Calculated properties

Formula	Space group	Case	lab value	Functional	Heat of formation [eV per atom]
cubic Cs3Sb	Fm-3m, no. 225	-	-	r²SCAN+rVV10	-0.57
ordered Rb0.5Na0.5AlTe2	I422, no. 97	-	-	r²SCAN+rVV10	-0.87
Li8Sb3	Immm, no. 71	-	-	r²SCAN+rVV10	-0.68
Rh2CdTe	Fm-3m	-	-	DFT-r2SCAN	-0.03
K4Ba2Sb2O	I4/mmm, no. 139	-	-	DFT-r2SCAN	-1.20
LiNbO2	P63/mmc	-	-	rev-vdW-DF2	-2.56
Sr2LaN2	R-3m	-	-	DFT-PBEsol	-0.92
AgHg(CO3)F	P-6, no. 174	-	-	DFT-r2SCAN	-1.00
BiInSe3	R-3m, no. 166	spin polarization neglected	-	HSE06+D3	-0.52
RaBaS2	R-3m	-	-	DFT-r2SCAN	-2.35
YbMg2	Fd-3m, no. 227	-	YbMg2 (P63/mmc): formation enthalpy = -41 kJ/mol, or -0.14 eV per atom (by high-temperature drop calorimetry)	DFT-r2SCAN	-0.12
LiCaFeN2	P21/c, no. 14	-	-	DFT-r2SCAN	-0.75